C6H5NO4S (P21/c): calculated and measured properties

Volume: calculated: r2SCAN+rVV10 10.41 Å³/atom | experiment: 10.99 Å³/atom (190 K, diffraction)